At the DFT (r2SCAN) level, hexagonal BaRh3Zn2 in P6/mmm shows a volume of 18.1 Å³/atom.
According to hybrid DFT (HSE06), monoclinic Ga5Te6Cl3 in Pm has a calculated band gap of 1.33 eV.
At the hybrid DFT (HSE06) level, tetragonal CsGa2OF5 in I4_1md shows a formation energy of -2.66 eV/atom.
According to DFT (r2SCAN), LuAlF6 in P21/m has an electronic permittivity of 2.29, a lowest optical vibration at Γ of 83 cm⁻¹ and a highest vibration at Γ, with the longitudinal shift of 775 cm⁻¹.
In experiments on NaHF2 (R-3m), the formation enthalpy is -920.5 kJ/mol (298.15 K, evaluated thermochemical table). At the DFT (r2SCAN) level, orthorhombic sodium bifluoride (NaHF2) in Pnnm shows a formation energy of -2.39 eV/atom.
At the DFT (r2SCAN) level, monoclinic Rb2PbGeBr6 in Pc shows a formation energy of -1.31 eV/atom.
At the DFT (r2SCAN) level, monoclinic RbCr3As3 in P2_1/m shows a net magnetic moment of 0.34 μB/atom.
According to phonons alone in PBEsol, at 300 K, hexagonal KLi2Pd3 in P6/mmm has a mean free path of electrons at 300 K of 34.7 nm.
At the r2SCAN+D4 level, orthorhombic ZnGeClF3 in Pmn2_1 shows a formation energy of -2.06 eV/atom.
According to DFT (r2SCAN), CaIrH6 in R3m (remark: the magnetic order is undecided) has a net magnetic moment of 0.12 μB/atom.
At the hybrid DFT (HSE06) level, monoclinic ordered GeBr0.5Cl1.5 in P2_1/m shows a calculated least direct gap of 3.52 eV.
According to r2SCAN+rVV10, rhombohedral (H3O)BF4 in R3 has a net magnetic moment of 0.00 μB/atom.
At the DFT-PBEsol level, rhombohedral Y2TiAl3 in R-3m shows a density of 4.16 g/cm³ and a states at Fermi level of 0.65 per eV per atom.
According to DFT-PBE, orthorhombic Nb3Ru5 in Cmmm has a density of 10.55 g/cm³, an energy above competing phases of -60 meV/atom, a cohesive energy of 7.06 eV/atom and a states at Fermi level of 0.65 per eV per atom.
At the hybrid DFT (HSE06) level, rhombohedral LiZr2Te2S in R-3m shows a formation energy of -1.34 eV/atom.
In experiments on TlInSe2 (I4/mcm), the refractive index is 2.99 (at 1150 nm, in the basal plane, Sellmeier fit to earlier ellipsometry data). According to r2SCAN, of the electrons alone, at long wavelengths, cubic thallium indium diselenide (TlInSe2) in Fd-3m has a birefringence of 0.000 and a refractive index of 3.850.